First-principles data

crystal, symmetry, case, method, volume [Å³ per atom], expt.
SnSeTe, P63mc, -, DFT (LDA), 26.6, -
ordered Ta0.25Nb0.75P, "P1, No. 1", "P1 ordering, 38% unlike pairs", MACE-MPA-0 (machine-learned potential), 15.5, -
ZrTiMoN3, "P3m1, No. 156", -, MACE-MPA-0 (machine-learned potential), 10.8, -
Hf2N (dihafnium nitride), "P42/mnm, No. 136", -, DFT-PBEsol, 15.0, -
Cu2ScAlO4, C2/m, -1% uniaxial strain along [010], DFT-r2SCAN, 11.3, -
MgNi3O4, "R-3m, No. 166", (11-20)-plane biaxial strain: -2.4%, DFT-PBEsol, 8.6, -
In2AlN3, "I-4m2, No. 119", -, PET-OMat-S (machine-learned potential), 14.1, -
BaCdVO4, "I4mm, No. 107", -, CHGNet 0.3.0 (machine-learned potential), 14.1, -
zinc-blende GaN, F-43m, -, r2SCAN+D4, 11.3, GaN (P63mc): volume = 11.52 Å³/atom (diffraction)
CoNb3S6, "P6322, No. 182", (0001)-plane biaxial strain: -3%, DFT-PBEsol, 15.3, -
VS2, Pa-3, -2% biaxial strain in the (001) plane, CHGNet 0.3.0 (machine-learned potential), 15.7, -
K4ZnP2, C2221, +3% biaxial strain in the (001) plane, DFT (LDA), 30.2, unstrained K4ZnP2 (R-3m): volume = 34.53 Å³/atom (diffraction)